First-principles data

1. KCaAs (P6̄m2, no. 187): r2SCAN+rVV10 ρ 2.39 g/cc, cohesive energy Ec 2.83 eV atom⁻¹
2. La₄Ti₃O₁₂ (R3̄, no. 148): r²SCAN mean atomic volume 12 Å³ per atom [expt.: volume = 12.33 Å³/atom (diffraction)]
3. Ni₂Ta₇C₄S₆ (R3̄m, no. 166): r2SCAN+rVV10 ρ 10.07 g/cc, E_compound − E_competing phases 42 meV per atom, cohesive energy Ec 7.08 eV atom⁻¹, density of states at the Fermi level 0.31 per eV per atom
4. FeTi₂O₆ (P4₂/mnm, no. 136), double counting: following, kelvin: 600: PBEsol+DMFT at 600 K with no U on the anions, paramagnetic PM-state E_gap (DMFT) 0.7 eV, largest long-lived local moment along one axis in paramagnetic DMFT 3.7 μ_B, maximum instantaneous local moment along a single axis (DMFT) 3.81 μ_B
5. LaZr₂Zn₆ (P6/mmm, no. 191): PBE ρ 6.81 g/cc, E_compound − E_competing phases 1 meV per atom, cohesive energy Ec 2.91 eV atom⁻¹, density of states at the Fermi level 0.77 per eV per atom
6. Cs₂Al₂As₂O₇ (Imm2, no. 44): r²SCAN ρ 3.94 g/cc, E_compound − E_competing phases -44 meV per atom, cohesive energy Ec 4.94 eV atom⁻¹
7. LiOsO₂F₂ (I4₁md, no. 109): r²SCAN mean atomic volume 10 Å³ per atom
8. Tl₂HgCl₄ (P4/mmm, no. 123): r2SCAN+rVV10 magnetic moment per atom 0.0 Bohr magnetons per atom
9. SiO2 (I-42d): DD-r2SCANH minimum direct energy gap less the fundamental gap with the dielectric-dependent hybrid DD-r²SCANH 0.00 eV
10. Sr₂Co₂O₅ (Cmmm, no. 65): r2SCAN+U mean atomic volume 13 Å³ per atom [expt.: Sr2Co2O5 (Ima2): volume = 13.36 Å³/atom (diffraction)]
11. ZnMn₃O₄ (P3m1, no. 156): r2SCAN+U ΔEf -1.9 eV atom⁻¹
12. InSbO₄ (indium antimonate) (P2₁2₁2, no. 18): r2SCANh calculated bandgap energy 2.6 eV
13. LaCoO₃ (lanthanum cobalt oxide) (Pnma, no. 62): r2SCAN+U mean atomic volume 12 Å³ per atom [expt.: LaCoO3 (Pm-3m): volume = 11.15 Å³/atom (diffraction)]
14. V3Ru2Rh4Ga3 (P-3m1): r²SCAN ρ 9.97 g/cc, cohesive energy Ec 5.29 eV atom⁻¹, density of states at the Fermi level 0.902 per eV per atom
15. Ca₂NiWO₆ (R3, no. 146): r2SCAN+U magnetic moment per atom 0.0 Bohr magnetons per atom
16. CsAuO2 (Pnma): r2SCAN+rVV10 ΔEf -0.9 eV atom⁻¹
17. Sc2Ni2Sb (P4/mbm): r²SCAN ΔEf -0.6 eV atom⁻¹
18. TiNi₄Zn (Amm2, no. 38): PBE ΔEf -0.3 eV atom⁻¹
19. MoBe₂₂ (Fd3̄m, no. 227), compare: mixture: RPBE against the same mixture RPBE energy relative to the mixture of competing phases 19 meV per atom
20. Rb2Pd7As4 (R-3m): r²SCAN mean atomic volume 21 Å³ per atom
21. Ni₂GaGe (P2₁, no. 4): r²SCAN ρ 8.71 g/cc, E_compound − E_competing phases 61 meV per atom, cohesive energy Ec 4.28 eV atom⁻¹, density of states at the Fermi level 0.42 per eV per atom
22. Gd₂GaAlO₆ (R3̄, no. 148): r2SCAN+rVV10 ΔEf -3.3 eV atom⁻¹
23. EuNiCu (Imma): r2SCAN+U, with Eu²⁺ and U = 5 eV bottom of the unoccupied 4f states (r2SCAN+U) 8.0 eV, highest filled 4f level in r2SCAN+U -1.5 eV
24. Nb₂O₅ (niobia) (Cmm2, no. 35): r²SCAN mean atomic volume 14 Å³ per atom [expt.: Nb2O5 (C2/c): volume = 11.91 Å³/atom (diffraction)]
25. KAgS (P4/nmm, no. 129): r2SCAN+rVV10 calculated bandgap energy 1.1 eV
26. PbGd₂TiO₆ (Cmc2₁, no. 36): r²SCAN magnetic moment per atom 0.0 Bohr magnetons per atom
27. LaRu₂P₂ (I4/mmm, no. 139): r2SCAN+rVV10 ρ 7.62 g/cc, E_compound − E_competing phases -81 meV per atom, cohesive energy Ec 6.09 eV atom⁻¹, density of states at the Fermi level 0.51 per eV per atom
28. Cm2Mn2Ga (Immm): the Hubbard-I limit (on PBEsol, with multiplets scaled as the lanthanides' are) f-ion valence in the Hubbard-I approximation 3, Hubbard-I excitation energy for fⁿ → fⁿ⁺¹ + valence-band hole 3.9 eV
29. K₂Sr₂NCl₃ (R3̄m, no. 166): r²SCAN ΔEf -1.9 eV atom⁻¹
30. Bi2Ge2Te5 (C2/m): r2SCAN+D4 magnetic moment per atom 0.0 Bohr magnetons per atom
31. HgReCl₆ (C2, no. 5): r2SCAN+rVV10 calculated bandgap energy 1.5 eV
32. BaB₂O₄ (barium borate) (C2/c, no. 15): r²SCAN mean atomic volume 14 Å³ per atom [expt.: BaB2O4 (R3c): volume = 13.88 Å³/atom (223 K, diffraction)]